First-principles data

| Crystal | Space group | Case | Functional | Remark | Result | measured |
|---|---|---|---|---|---|---|
| Mg3V2O8 | Cmce | (131) surface | r2SCAN | - | E_surf 1.0 J/m² | - |
| silicon dioxide (SiO2) | Cc, no. 9 | (001)-oriented surface | PBEsol | may be polar | E_surf 1.3 J/m² | SiO2 (phase not stated): mean surface energy = 0.287 J/m² (surface free energy in vacuo) |
| Sc3Te2Se | R-3m | - | r2SCAN | - | ΔH_f -1.5 eV/atom | - |
| La3BiThO4Te | P4/nmm | - | HSE06 | - | ΔH_f -3.0 eV/atom | - |
| PbCdSiS4 | Fdd2 | - | HSE06 | - | calculated band gap 3.4 eV | - |
| scheelite-type zirconium germanate | - | temperature: 300 | r2SCAN | - | κ_L,c(300 K) from DFT (r2SCAN) + phonon BTE 9.53 W/m-K | - |
| Ba2SnSbN | R3m | - | HSE06 with spin-orbit coupling | - | HSE06 spin-splitting energy ΔE at the CBM 8 meV; HSE06+SOC band gap 1.15 eV; spin splitting at the top of the valence band with the HSE06 hybrid functional 0.000 meV; coefficient of the k-linear term in the valence-band-edge spin splitting calculated with HSE06 0.00 eV Å; E_g^dir − E_g (HSE06+SOC) 0.39 eV; valley splitting at the valence band maximum (HSE06) 0.000 meV | - |
| ScZr4C4O | I4/m, no. 87 | spin-orbit: if heavy | r2SCAN | - | line resistivity at 8 nm linewidth and 300 K (square cross-section, r2SCAN with any spin-orbit coupling correction) 26.3 micro-ohm cm | - |
| Ag2CdSnS4 | I-4, no. 82 | - | r2SCAN+rVV10 | - | bulk modulus B 60 GPa | - |
| La3GaPo6 | Cmc21 | temperature: 300 | Boltzmann equation in PET-MAD, on a structure that the potential relaxed and DFT didn't | - | κ_C/(κ_P + κ_C) at room temperature (phonon BTE, ML potential) 8.83 %; proportion of heat-carrying phonon scattering due to 4-phonon interactions at room temperature (Peierls-Boltzmann equation, machine-learning force field) 6.8 %; mean free path above which phonons carry half of the heat at room temperature (Boltzmann transport, machine-learned potential) 44.4 nm; 300 K lattice thermal conductivity (LTC) along a from the Peierls–Boltzmann equation using a machine-learned potential 1.11 W/m-K; MLIP-BTE κ_l ∥ b at room temperature 0.89 W/m-K; phonon thermal conductivity along the c axis at room temperature from the BTE with an ML potential 0.99 W/m-K | - |
| strontium gallate (SrGa2O4) | Pnma, no. 62 | - | r2SCAN | - | ρ 6.26 g/cm^3; energy relative to competing phases 95 meV per atom; cohesive energy of the solid 5.02 eV/atom | - |
| Tl2GeTa2O4(BO4)(AsO4) | P212121, no. 19 | - | r2SCAN | - | calculated band gap 4.3 eV | - |
| AgCuP2S2 | P31, no. 144 | - | r2SCAN | - | calculated direct band gap 1.45 eV | - |
| Zn11(CN2)10(OH)F(100) surface | Imm2, no. 44 | - | r2SCAN+rVV10 | - | E_surf 0.6 J/m² | - |
| Ba2MgTe3 | Pnma, no. 62 | - | r2SCAN | - | volume 38 Å^3/atom | - |
| CsMnGaF7 | C2 | - | r2SCANh | - | calculated band gap 2.8 eV | - |
| LiBi2VO6 | R3, no. 146 | - | DD-r2SCANH with spin-orbit coupling | - | offset of the lowest direct gap above the band gap computed with DD-r²SCANH 0.15 eV | - |
| YCu2 | Imma, no. 74 | - | PBEsol | - | ρ 6.98 g/cm^3; energy relative to competing phases -19 meV per atom; density of states at the Fermi level 0.58 per eV per atom | - |
| Fr2CsH3 | P-3m1, no. 164 | - | r2SCAN, harmonic | - | RMS displacement of H along one axis at 298 K (r2SCAN) 0.240 Å | - |
| Rb2Se5 | P212121 | - | r2SCAN+rVV10 | - | volume 31 Å^3/atom | volume = 32.22 Å³/atom (diffraction) |
| LiScMo3O8(0001) surface | P63mc, no. 186 | - | r2SCAN+U | may be polar | E_surf 1.7 J/m² | - |
| Po3Se4 | P2/c, no. 13 | - | r2SCAN+rVV10 | - | magnetization M 0.0 μB per atom | - |
| Pd5Cu2In2 | Cmcm, no. 63 | - | r2SCAN | - | ρ 10.80 g/cm^3; cohesive energy of the solid 4.09 eV/atom; density of states at the Fermi level 0.268 per eV per atom | - |
| ScAlO3 | R3c | - | r2SCAN | - | shear modulus G 110 GPa; Young's modulus 277 GPa | ScAlO3 (perovskite, Pnma): shear modulus = 140 GPa (isotropic aggregate value) |
| TlYS4 | I4/mcm, no. 140 | - | r2SCAN+rVV10 | - | bulk modulus B 53 GPa | - |
| Ti4Si2N7 | P-3m1, no. 164 | - | r2SCAN | - | minimum plasma energy over polarizations 0.14 eV; principal plasma energy ratio ħω_p,mid/ħω_p,max 1; solar absorptance of a flat surface 45 %; visible light transmittance of a film 200 nm thick 9 %; localized surface plasmon resonance quality factor −ε_1/ε_2 at 555 nm 0.00; optical reflectivity at a wavelength of 555 nm 7 % | - |
| Sn(C2H6)(HF)2F2·2H2O | P1 | - | r2SCAN+rVV10 | - | magnetization M 0.0 μB per atom | - |
| ScTa3C4 | Pm-3m, no. 221 | - | r2SCAN | - | ρ 11.72 g/cm^3; energy relative to competing phases 24 meV per atom; cohesive energy of the solid 8.08 eV/atom; density of states at the Fermi level 0.25 per eV per atom | - |
| PtGeS | Pca21, no. 29 | temperature: 300 | r2SCAN | - | largest principal value of the r2SCAN BTE lattice thermal conductivity tensor at room temperature 25.94 W/m-K; lattice contribution to the thermal conductivity at room temperature (directional average, single isotope per element, r2SCAN + BTE) 23.63 W/m-K; four-phonon scattering fraction for heat-carrying modes at room temperature from the Boltzmann transport equation with r2SCAN 3.2 %; thermal-conductivity-weighted median phonon mean free path at room temperature from r2SCAN BTE calculations 142.6 nm; κ_ph,a (300 K, r2SCAN BTE) 23.22 W/m-K; lattice thermal conductivity along the b axis at room temperature (BTE, r2SCAN) 19.04 W/m-K | - |
| ZrTeSe2 | Pmn21, no. 31 | - | r2SCAN+rVV10 | - | magnetization M 0.0 μB per atom | - |
| Li3Sc3Mg2Pb4 | P-43m, no. 215 | temperature: 300, grain: 50 | Boltzmann equation in PET-MAD, on a structure that the potential relaxed and DFT didn't | - | average lattice thermal conductivity at room temperature from the Boltzmann transport equation with a machine-learned potential 6.61 W/m-K; κ_L along the highest-κ_L direction (BTE, MLIP, 300 K) 6.61 W/m-K; lattice thermal conductivity along the least conductive direction at room temperature (BTE, machine-learned potential) 6.61 W/m-K; lattice thermal conductivity anisotropy ratio κ_max/κ_min at room temperature (BTE, machine-learned potential) 1.00; mean lattice contribution to the thermal conductivity at room temperature with all elements monoisotopic (Boltzmann equation, machine-learnt potential) 6.68 W/m-K; mean relative phonon linewidth at room temperature (BTE, machine-learning potential) 1.20 % | - |
| V6PtZn | Pm-3, no. 200 | - | r2SCAN | - | bulk modulus B 169 GPa | - |